Calculated properties

Q: What does SCAN give for wolframite-type MoMnO4 (No. 13) ((001) in-plane biaxial strain of -2.25%)?
A: The largest on-site spin moment is 4.340 μB.

Task: estimate the DFT-r2SCAN result for Au2KP (No. 122) ((001) in-plane biaxial strain of -0.75%).
Answer: m_h* (harmonic average over directions) 0.283 m_0, E(ε) − E(0) 0.301 meV/atom and mean in-plane stress (negative in compression) -0.190 GPa

Task: estimate the DFT-HSE06 result for HfHg3Se2Br6 (No. 14).
Answer: calculated energy gap 3.2 eV

Q: What does DFT-HSE06 give for In2ZnLi (No. 166)?
A: The heat of formation is -0.1 eV per atom.

Q: What does PBEsol+DMFT give for Fe5Ge (P-3m1) (-1% biaxial strain in the (11-20) plane)?
A: The largest paramagnetic-state d-shell local moment at long times is 2.235 μB and the max. d-shell μ_inst is 2.546 μB.

Task: estimate the MS2 result for Pb2HFBr2 (No. 115).
Answer: m_h* (harmonic average over directions) 0.531 m_0

Q: What does LAK give for SnCu2Pd2 (No. 12)?
A: The DOS near E_F (about ±0.2 eV) is 0.361 states/eV per atom.

Task: estimate the DFT-PBEsol result for AlMo2Ti3 (No. 123) (12 GPa).
Answer: DOS near E_F (about ±0.2 eV) 0.988 states/eV per atom

Q: What does DFT-r2SCAN give for CuSiSbS (No. 160)?
A: The m_h* (harmonic average over directions) is 0.289 m_0 and the median of the energy distribution of optical transitions is 3.813 eV.

Q: What does DFT (LDA) give for La4Zn2In (R-3m)?
A: The volume is 28 Å3/atom.

Task: estimate the DFT-r2SCAN result for Ni6MnTiSc4 (No. 164).
Answer: DOS near E_F (about ±0.4 eV) 0.764 states/eV per atom, spin polarization P close to the Fermi level -5.42 % and largest on-site spin moment 3.531 μB

Task: estimate the r2SCAN+D3(BJ)-ATM result for YGe3 (No. 63) (8 GPa).
Answer: DOS near E_F (about ±0.2 eV) 0.266 states/eV per atom

Task: estimate the DFT-PBEsol result for ordered Ga0.5Al0.5As (No. 115).
Answer: volume 23 Å3/atom

Task: estimate the DFT-r2SCAN result for MgSn2ZnTe4 (Pmm2).
Answer: m_h* (harmonic average over directions) 0.423 m_0

Task: estimate the PET-OMat-S (machine-learned potential) result for Re2Cr5 (No. 139).
Answer: VRH shear modulus G 110.9 GPa, Hill-averaged Young's modulus 290.3 GPa, elastic constant C11 411.8 GPa, elastic constant C12 135.9 GPa, elastic constant C13 197.9 GPa and elastic constant C33 404.5 GPa

Task: estimate the DFT-HSE06 result for Pb3BaS4 (No. 123).
Answer: calculated direct gap E_g,dir 1.344 eV

Task: estimate the DFT-PBEsol result for Pt4Hf3Ge4 (No. 71).
Answer: heat of formation -0.8 eV per atom

In experiments on unstrained Zn2SiO4 (willemite, R-3), the band gap is 5.4 eV.
Q: What does DFT-HSE06 give for modified spinel Zn2SiO4 ((100) in-plane biaxial strain of -1.2%)?
A: The calculated energy gap is 4.3 eV.

Q: What does SevenNet-l3i5 (machine-learned potential) give for ScLi3As2 (No. 164)?
A: The heat of formation is -0.9 eV per atom.

Task: estimate the OFR2 result for Al4Ga3N3As4 (No. 44) (+6.75% shear, axes [010] and [001]).
Answer: DOS near E_F (about ±0.4 eV) 0.116 states/eV per atom

Q: What does MACE-MPA-0 (machine-learned potential) give for PbGeTe6 (No. 123)?
A: The VRH shear modulus G is 16.83 GPa, the Hill-averaged Young's modulus is 44.42 GPa, the elastic constant C11 is 98.85 GPa, the elastic constant C12 is 17.55 GPa, the elastic constant C13 is 8.20 GPa and the elastic constant C33 is 104.7 GPa.

Q: What does PET-OMat-S (machine-learned potential) give for Ta3SnO8 (P2)?
A: The frequency of the lowest Γ-point optical mode (negative values denote imaginary frequencies) is 88.87 cm-1.

Task: estimate the DFT-PBEsol result for Zn4CsN2As (No. 123).
Answer: elastic constant C44 11.58 GPa, Poisson's ratio ν_H in the Hill approximation 0.306, polycrystalline longitudinal sound velocity 3.909 km/s, transverse elastic wave velocity in the polycrystal 2.066 km/s and Debye temperature derived from elastic moduli 266.7 K

Q: What does DFT-PBEsol give for VIr4Ge3 (I4/mmm)?
A: The volume is 14 Å3/atom.

Task: estimate the MACE-MPA-0 (machine-learned potential) result for Pt5Sc4Y (No. 123).
Answer: VRH shear modulus G 38.88 GPa, Hill-averaged Young's modulus 105.8 GPa, elastic constant C11 160.2 GPa, elastic constant C12 106.7 GPa, elastic constant C13 108.5 GPa and elastic constant C33 173.8 GPa

Task: estimate the GW (G₀W₀@PBE) result for HBr phase III (Cmc21).
Answer: calculated energy gap 7.2 eV

In the lab, unstrained Ti2N (P42/mnm) shows a volume of 12.37 Å³/atom (diffraction).
Task: estimate the DFT-r2SCAN result for epsilon-Ti2N (P42/mnm) (+2.4% biaxial strain in the (110) plane).
Answer: volume 13 Å3/atom

Task: estimate the r2SCAN+D3(BJ) result for C5FeO5 (No. 15) ((100) in-plane biaxial strain of +1.2%).
Answer: E(ε) − E(0) 0.276 meV/atom and mean in-plane stress (negative in compression) 0.229 GPa

Q: What does DFT-r2SCAN give for FeBaSbO6 (No. 149)?
A: The mass density is 5.181 g cm⁻³, the mean nearest-neighbour distance is 1.969 Å, the a-axis lattice constant is 5.133 Å, the c lattice constant is 5.773 Å and the average distance from the Fe site to its 6 nearest neighbors is 1.865 Å.

Task: estimate the SCAN+rVV10 result for CuKCs4O2Te (No. 123).
Answer: calculated energy gap 0.9 eV

Q: What does DFT-HSE06 give for AlCd2AgSe4 (No. 1) (P1-ordered, unlike-pair fraction 58%)?
A: The calculated energy gap is 1.1 eV.

Q: What does PET-OMat-S+D3(BJ) (machine-learned potential) give for MoSrS4 (No. 141) ((001) in-plane biaxial strain of +3%)?
A: The E(ε) − E(0) is 8.484 meV/atom and the mean in-plane stress (negative in compression) is 1.491 GPa.